## In$_2$Ga$_3$Y$_3$N$_8$ (P2/m)
HSE06 results
cell volume per atom: 12.5 Å³ per atom

## FeHf$_2$N (P6$_3$/mmc)
TM results
cell volume per atom: 14.0 Å³ per atom

## Sc$_2$Bi$_2$BaO$_7$ (R32)
PBEsol results
cell volume per atom: 20.0 Å³ per atom

## Np (P4/nmm)
SOGGA11 results
cell volume per atom: 16.7 Å³ per atom
measured: Np (Pnma): volume = 19.22 Å³/atom (diffraction)

## NiCoScGe$_2$ (I$\bar{4}$m2)
SevenNet-0 (machine-learned potential) results
cell volume per atom: 15.0 Å³ per atom

## In$_8$W (I4/mmm)
r2SCAN results
cell volume per atom: 23.4 Å³ per atom

## Au2Ag2Ga (C2/c)
HSE06 results
cell volume per atom: 17.3 Å³ per atom

## LuY$_3$La$_2$O$_9$ (P3m1), under uniaxial strain of -1.2% in the [0001] direction
SevenNet-0 (machine-learned potential) results
cell volume per atom: 14.5 Å³ per atom

## Sn$_4$Pd (Ccce), (001) in-plane biaxial strain of +2%
r2SCAN results
cell volume per atom: 24.5 Å³ per atom
measured: unstrained Sn4Pd (Ccce): volume = 23.55 Å³/atom (diffraction)

## Ag2ZnSnS3Te (Cm), Cm order with 67% unlike pairs
PET-OMat-S (machine-learned potential) results
cell volume per atom: 25.6 Å³ per atom

## Co5PtNi2 (I4/mmm)
PBEsol results
cell volume per atom: 11.1 Å³ per atom

## C5H12O4 (I-4), at 8 GPa
HSE06+D3 results
cell volume per atom: 6.0 Å³ per atom
measured: C5H12O4 (I-4) at ambient pressure: volume = 7.49 Å³/atom (15 K, diffraction)

## WCuCa$_2$O$_6$ (C2/m)
SevenNet-l3i5 (machine-learned potential) results
cell volume per atom: 12.6 Å³ per atom

## Be$_2$Zn$_3$S$_4$Se (I$\bar{4}$m2)
SevenNet-l3i5+D3(BJ) (machine-learned potential) results
cell volume per atom: 17.8 Å³ per atom

## In$_2$AsAl$_2$P$_5$ (I$\bar{4}$m2)
PBEsol results
cell volume per atom: 22.4 Å³ per atom

## RbOsF6 (R-3m)
PBEsol0 results
cell volume per atom: 16.5 Å³ per atom